First-principles data

DFT-r2SCAN gives rhombohedral HfO6SrTi2 (space group R32) a N(E) within ~0.2 eV of EF of 0.292 states/eV per atom, a DOS spin polarization near EF of 85.79 % and a highest spin magnetic moment among all atomic sites of 0.589 Bohr magnetons.
rev-vdW-DF2 gives cubic Ba2O6SnZr (space group Fm-3m) (remark: doubtful) a hole effective mass mh* harmonically averaged over directions of 1.214 m_e.
DFT-PBEsol gives rhombohedral ordered Hg0.875Zn0.125Se0.375Te0.625 (space group R3m) (ε_biax = +1.5% in the (0001) plane) a unit-cell parameter a of 4.540 Å, a length of lattice vector c of 86.59 Å, a D_calc of 7.556 g/cm^3, an average nearest-neighbour interatomic distance of 2.714 Å, a d_min(Zn–first shell) of 2.634 Å and a maximum distance from Zn to its first-shell neighbors of 2.721 Å.
optB88-vdW gives rhombohedral ordered PTe0.5Se0.5 (space group R-3m) a compression modulus of 69 GPa.
PW91 predicts that rhombohedral AgAlGe2O6 (space group R-3) (remark: doubtful: it includes the strain energy of another functional's geometry) has an enthalpy of formation of -1.74 eV/atom.
DFT-PBEsol gives orthorhombic IrO4Ti (space group Cmmm) (-1% uniaxial strain parallel to [001]) (remark: without LO-TO splitting) a highest phonon wavenumber at q = 0 (without LO–TO splitting) of 772 cm^-1.
DFT-PBE predicts that In2AlGaS6 (space group P1) has an electron effective mass of 0.26 m_e.
PET-OMAD-S (machine-learned potential) predicts that tetragonal CdKSb (space group P4/nmm) has an elastic stiffness constant C44 of 10.28 GPa, a Voigt-Reuss-Hill Poisson ratio ν_VRH of 0.264, a polycrystalline longitudinal sound velocity of 2.858 km/s, a speed of sound (shear waves, polycrystal) of 1.619 km/s and an elastic Debye temperature θD of 170.7 K. Measurements on it find a longitudinal speed of sound of 2.688 km/s (tetragonal, ceramic, 300 K, ultrasonic echometer) and a transverse speed of sound of 1.565 km/s (tetragonal, ceramic, 300 K, ultrasonic echometer).
DFT-r2SCAN gives zinc-blende ZnS (space group F-43m) a calculated min. direct gap of 2.703 eV. In experiments on it, the band gap is 3.7 eV (sphalerite, 0 K).
PW91 predicts that tetragonal copper dialuminide (space group I4/mmm) (+2.4% equibiaxial strain in (001), other strain components zero) has a N(E) within ~0.2 eV of EF of 0.365 states/eV per atom and an average vF of 11.29 10⁵ m/s.
PBE+D3(BJ) gives tetragonal MgO2Sn (space group P4mm) a V/N of 17.1 A^3/atom.
MACE-MPA-0 (machine-learned potential) gives monoclinic ordered In0.5Al1.5O3 (space group Cm) a lowest zone-center optical phonon frequency (negative if imaginary) of 84.51 cm^-1.